When CuGaTe₄Zn₂ [I-42m] is calculated with GW (G0W0@r2SCAN), the computed E_g (direct) is 1.89 eV, the computed E_gap with SO coupling is 1.69 eV and the computed min. direct gap (incl. SOC) is 1.69 eV.

We ran HSE06 on CaMn₅O₇ [P2₁/m] and found that its computed E_g (direct) is 1.91 eV.

We ran HSE06 on Ba₄Fe₃O₁₀ [Cmce] and found that its computed E_g (direct) is 1.01 eV.

When Ruddlesden-Popper O₄Sr₂Ti [I4/mmm] (at the r2SCAN geometry) is calculated with G0W0@r2SCAN, plus r2SCAN's shift by spin-orbit coupling, the computed E_g (direct) is 4.07 eV.

We ran GW (G0W0@r2SCAN) on La2Zr2O7 [Cmc21] and found that its computed E_g (direct) is 5.78 eV, its computed E_gap with SO coupling is 5.77 eV and its computed min. direct gap (incl. SOC) is 5.77 eV.

When BiF₆KLi [P-31c] is calculated with r²SCAN, the computed E_g (direct) is 0.66 eV and the computed E_gap with SO coupling is 0.56 eV.

Experiment gives TiO2 (P42/mnm) a smallest direct gap of 3.2 eV (rutile). We ran G0W0@PBE on rutile TiO2 [P42/mnm] (on the r2SCAN structure) and found that its computed E_g (direct) is 3.26 eV.

When sulvanite Cu₃S₄V (at the r2SCAN geometry) is calculated with G0W0@r2SCAN, plus r2SCAN's shift by spin-orbit coupling, the computed E_g (direct) is 2.25 eV.

We ran HSE06 on F₃N₄Sr₈ [C2/m] and found that its computed E_g (direct) is 1.13 eV.

When Sr2Cu2HfS5 [C2/m] is calculated with GW (G0W0@r2SCAN), the computed E_g (direct) is 1.56 eV, the computed E_gap with SO coupling is 1.32 eV and the computed min. direct gap (incl. SOC) is 1.54 eV.

When Na3Ce3TiS8 [R-3m] is calculated with HSE06, the computed E_g (direct) is 2.14 eV.

We ran HSE06 on FeIO₆Rb [P312] and found that its computed E_g (direct) is 3.43 eV and its computed E_gap with SO coupling is 3.12 eV.

In experiments on Cu3PSe4 (Pmn21), the optical gap is 1.4 eV (at room temperature, by diffuse reflectance, on a powder) and the band gap is 1.4 eV (powder, 295 K, diffuse reflectance). We ran GW (G0W0@r2SCAN) on Cu₃PSe₄ [Pmn2₁] and found that its computed E_g (direct) is 0.91 eV, its computed E_gap with SO coupling is 0.88 eV and its computed min. direct gap (incl. SOC) is 0.88 eV.

We ran HSE06 on AgMoO₈S₂ [C2/m] and found that its computed E_g (direct) is 3.93 eV.

Experimentally, BaCrO4 (Pnma) has a band gap of 2.63 eV (powder, UV-visible diffuse reflectance). When hashemite (BaCrO₄) (at the r2SCAN geometry) is calculated with G0W0@PBE, the computed E_g (direct) is 5.08 eV.

We ran G0W0@HSE06 on BaV₂O₆·H₂O [P2₁2₁2₁] (at the r2SCAN geometry) and found that its computed E_g (direct) is 5.79 eV.